Computed values

tetragonal BaTaNO2 (space group P4/mmm, no. 123) | GW (G0W0@PBE) | computed bandgap energy: 0.89 eV [expt.: BaTaNO2 (cubic perovskite, Pm-3m): band gap 1.7 eV (powder, UV-vis diffuse reflectance)]
rock-salt VN (space group Fm-3m), at 8 GPa | r²SCAN | computed bandgap energy: 0.00 eV [expt.: VN (NaCl type, Fm-3m) at ambient pressure: band gap 0 eV (a metal, no gap)]
hexagonal Co7Ge3Si (space group P-6m2, no. 187) | GGA-PBEsol | atomic volume: 11.5 Å^3/atom
tetragonal Sr2IrPtSi2 (space group P-4m2, no. 115), +3.6% shear strain between [100] and [001] | BLYP | computed bandgap energy: 0.00 eV
orthorhombic C4H11NO2Te (space group Pmn2_1, no. 31), at 6 GPa | HLE16 | computed bandgap energy: 2.70 eV
keatite (silicon(IV) oxide) (space group P4_32_12, no. 96), -0.75% uniaxial strain along [001] | CHGNet 0.3.0 (machine-learned potential) | strain-induced change in total energy: 0.086 meV atom⁻¹ | uniaxial stress σ (positive in tension): -0.239 GPa
tetragonal Sc4PSe3 (space group I4/mmm, no. 139), on the lattice of Sc4AsSe3 | GGA-PBEsol | C33: 178.7 GPa | C44: 34.63 GPa | Voigt-Reuss-Hill Poisson ratio ν_VRH: 0.253 | longitudinal wave velocity of the polycrystalline aggregate: 5.649 km s⁻¹ | shear sound speed (polycrystalline): 3.249 km s⁻¹ | Debye temperature (elastic): 397.8 K
orthorhombic bismuth oxysulphide (Bi2O2S) (space group Pnnm, no. 58), +1.5% biaxial strain in the (100) plane, other dimensions held | r²SCAN (remark: doubtful) | directionally averaged hole effective mass (harmonic mean): 0.920 m_e
tetragonal Fe4CoPd3 (space group P4/mmm, no. 123) | MS1 | net magnetization: 1.90 μB/atom
orthorhombic LaIrPb2 (space group Cmcm, no. 63) | rev-vdW-DF2 | computed bandgap energy: 0.00 eV
cubic yttrium dodecaboride (YB12) (space group Fm-3m, no. 225) | r²SCAN | atomic volume: 8.1 Å^3/atom [expt.: volume 8.11 Å³/atom (diffraction)]
tetragonal CrIr2Ni9 (space group P4/mmm, no. 123) | r²SCAN | atomic volume: 11.5 Å^3/atom
orthorhombic NiAgCu6 (space group Pmm2, no. 25) | r²SCAN | atomic volume: 12.1 Å^3/atom
trigonal ZrTiSnS6 (space group P3m1, no. 156) | LAK | computed bandgap energy: 0.90 eV
orthorhombic divanadium pentoxide (V2O5) (space group Pbam, no. 55), on the lattice of Ta2O5 | r²SCAN (remark: doubtful) | directionally averaged hole effective mass (harmonic mean): 5.570 m_e
triclinic C2H7N3O2 (space group P-1, no. 2) | r²SCAN+D3(BJ) (remark: doubtful) | directionally averaged hole effective mass (harmonic mean): 3.468 m_e
rhombohedral Ga4AlN2P3 (space group R3m, no. 160) | r²SCAN | computed bandgap energy: 0.00 eV
trigonal ordered CdSe0.5Te0.5 (space group P3m1, no. 156) | HSE | lattice parameter along the a axis: 4.492 Å | c-axis length: 29.38 Å | ρ: 5.580 g/cm^3 | average distance from each atom to its closest neighbor: 2.715 Å | smallest first-neighbour distance of selenium: 2.663 Å | longest center-to-vertex distance in the Se coordination polyhedron: 2.710 Å
CsCrSO6 (space group P312), spins up-up-down | r²SCAN | net magnetization: 0.04 μB/atom
monoclinic ordered Zr0.5Ti0.5S2 (space group P2/m, no. 10) | optB88-vdW | computed bandgap energy: 0.26 eV
orthorhombic La2Cu2AlGa5 (space group Amm2, no. 38), +1.2% uniaxial strain along [001] | PET-OMat-S (machine-learned potential) | strain-induced change in total energy: 0.554 meV atom⁻¹ | uniaxial stress σ (positive in tension): 0.780 GPa
YGa12 (space group Fm-3m) | GGA-PBEsol | atomic volume: 22.6 Å^3/atom
tetragonal TiZrCN (space group P4mm, no. 99) | optB88-vdW | atomic volume: 11.5 Å^3/atom
trigonal plutonium(III) oxysulfide (Pu2O2S) (space group P-3m1, no. 164), +2.4% uniaxial strain along [0001] | MACE-MPA-0 (machine-learned potential) | softest optical mode frequency at q = 0 (negative if unstable): 70.03 1/cm